{"compound": "Sr2MgGa7", "space_group": "No. 21", "method": "r²SCAN", "density [g/cc]": 5.337, "average nearest-neighbour interatomic distance [angstrom]": 2.738, "unit cell dimension a [angstrom]": 6.232, "lattice parameter b [angstrom]": 11.02, "cell parameter along the c axis [angstrom]": 6.231, "mean bond length at the Ga site for 4-fold coordination [angstrom]": 2.632}
{"compound": "Pb3MgS3Se", "space_group": "No. 160", "method": "GGA-PBEsol", "lowest zone-center optical phonon frequency (negative if imaginary) [cm^-1]": 40.77, "directionally averaged lattice thermal conductivity κL at 300 K [W m-1 K-1]": 0.975, "phonon thermal conductivity κph in the plane normal to c at 300 K [W m-1 K-1]": 0.946, "lattice thermal conductivity in the c direction at 300 K [W m-1 K-1]": 1.033, "average κL at 300 K (isotopically pure) [W m-1 K-1]": 0.976}
{"compound": "AgCu2AuSn2", "space_group": "I4mm", "system": "+1.8% shear strain between [110] and [001]", "method": "PET-OMat-S (machine-learned potential)", "remark": "doubtful: the result may have an error that comes from the set-up or the analysis; without LO-TO splitting", "top zone-centre optical mode [cm^-1]": 169}
{"compound": "Cu2Ge4Sb5As", "space_group": "No. 8", "method": "r2SCAN+SOC", "calculated band gap Eg [eV]": 0.0}
{"compound": "Hf2BSe", "space_group": "R3m", "system": "on the lattice of Hf2CSe", "method": "r²SCAN", "density of states within about 0.2 eV of the Fermi energy [states/eV per atom]": 0.371, "⟨vF⟩ [10⁵ m/s]": 4.779, "polarization-averaged intraband plasma energy [eV]": 3.890, "ab-plane unscreened plasma frequency [eV]": 4.434, "Drude plasma energy ħω_p along the c axis [eV]": 2.462, "ρ0λ averaged over transport directions [10⁻¹⁶ Ω m²]": 16.32}
{"compound": "delafossite CuGaO2", "space_group": "No. 166", "system": "P = 5 GPa", "lab value": "CuGaO2 (R-3m) at ambient pressure: volume 11.32 Å³/atom (diffraction)", "method": "PBEsol+D3", "V/N [Å³ per atom]": 11}
{"compound": "La2SiO5", "space_group": "No. 141", "method": "r²SCAN", "effective mass of electrons [m_0]": 0.70}
{"compound": "Ti3Hf", "space_group": "No. 194", "method": "PBEsol+DMFT", "max. long-lived d moment (PM state) [μB]": 0.149, "largest instantaneous d-shell magnetic moment [μB]": 1.662, "QP mass enhancement": 1.184}
{"compound": "Mg2STe", "space_group": "No. 122", "system": "P = 3 GPa", "method": "r2SCAN0", "calculated lowest direct bandgap [eV]": 4.461}
{"compound": "ZrInAl2", "space_group": "No. 119", "method": "WC", "calculated band gap Eg [eV]": 0.0}
{"compound": "rock-salt BAs", "method": "WC", "density of states within about 0.2 eV of the Fermi energy [states/eV per atom]": 0.385, "⟨vF⟩ [10⁵ m/s]": 12.49}
{"compound": "LaAgIn3", "space_group": "I4mm", "method": "GGA-PBEsol", "remark": "without LO-TO splitting", "top zone-centre optical mode [cm^-1]": 199}